| Formula | Space group | System | Theory | Remark | Volume [Å³ per atom] | measured |
|---|---|---|---|---|---|---|
| hcp elemental silver | #194 | - | SCC-DFTB (tight binding) | - | 19.3 | volume 17.81 Å³/atom (diffraction) |
| beta-tin-type indium(III) antimonide | - | -1% biaxial strain in the (001) plane | r2SCAN | - | 27.2 | unstrained InSb (F-43m): volume 33.85 Å³/atom (diffraction) |
| cubic dimercury dichloride | #225 | - | r2SCAN+D3(BJ) | doubtful | 25.7 | HgCl (I4/mmm): volume 27.35 Å³/atom (diffraction) |
| orthorhombic Pb1 Se3 Zn2 | #71 | - | PBEsol | - | 21.7 | - |
| tetragonal tellurium diiodide | #136 | - | rev-vdW-DF2 | - | 47.3 | - |
| rhombohedral Cd2 S4 Se1 Zn3 | #160 | -3.6% biaxial strain in the (0001) plane | PBE | - | 22.1 | - |
| rhombohedral Hf1 N5 Nb2 Zr2 | #160 | +0.5% uniaxial strain along [0001] | MACE-MPA-0 (machine-learned potential) | - | 11.6 | - |
| 2H-copper(I) aluminate | #194 | +2.4% biaxial strain in the (0001) plane | rigid-ion Morse (force field) | - | 10.3 | unstrained CuAlO2 (P63/mmc): volume 9.99 Å³/atom (diffraction) |
| wurtzite zinc(II) selenide | - | - | PBE | - | 23.7 | volume 22.39 Å³/atom (diffraction) |
| orthorhombic Cd2 Mg1 O4 Zn1 | #36 | -3.6% biaxial strain in the (010) plane | PBEsol | - | 13.5 | - |
| corundum-type indium sesquioxide | #167 | - | PBEsol | - | 12.7 | volume 12.61 Å³/atom (diffraction) |
| Sc3InN4 | Cmmm | - | MACE-MPA-0+D3(BJ) (machine-learned potential) | - | 11.5 | - |
| hexagonal magnesium sulphide | #186 | at 12 GPa | RPBE | - | 20.1 | MgS (Fm-3m) at ambient pressure: volume 17.61 Å³/atom (diffraction) |
| triclinic Ga1 Ge2 Si1 | #2 | - | MACE-MPA-0 (machine-learned potential) | - | 18.2 | - |
| hcp aluminum | #194 | started as hcp | PBEsol | - | 16.3 | Al (Fm-3m): volume 16.41 Å³/atom (diffraction) |
| rock-salt indium(III) phosphide | #225 | - | LDA | - | 20.0 | InP (F-43m): volume 25.27 Å³/atom (diffraction) |
| Sc3B5N8 | Pmm2 | - | LDA | - | 9.2 | - |
| orthorhombic C1 Si3 | #51 | - | PET-OMAD-S (machine-learned potential) | - | 15.4 | - |
| columbite titania | - | -0.75% biaxial strain in the (100) plane | MACE-MPA-0 (machine-learned potential) | - | 10.5 | unstrained TiO2 (P42/mnm): volume 10.40 Å³/atom (diffraction) |
| tetragonal Cd2 Hg1 Se3 | #119 | - | SevenNet-0 (machine-learned potential) | - | 30.3 | - |
| rhombohedral Ga1 In1 S6 Sc2 | #146 | - | PBEsol | - | 20.3 | - |
| 14H-SiC | P3m1 | -1.6% uniaxial strain along [1-100] | EDIP (force field) | - | 10.3 | unstrained SiC (P3m1): volume 10.35 Å³/atom (diffraction) |
| rhombohedral Hg1 S1 Se1 Zn1 | #160 | -0.5% biaxial strain in the (0001) plane | PBEsol | - | 23.7 | - |
| hexagonal C12 Li1 Zn1 | #191 | - | PBE | doubtful: it relaxed to a cell whose proportions differ from the given one's by over 8% | 13.0 | - |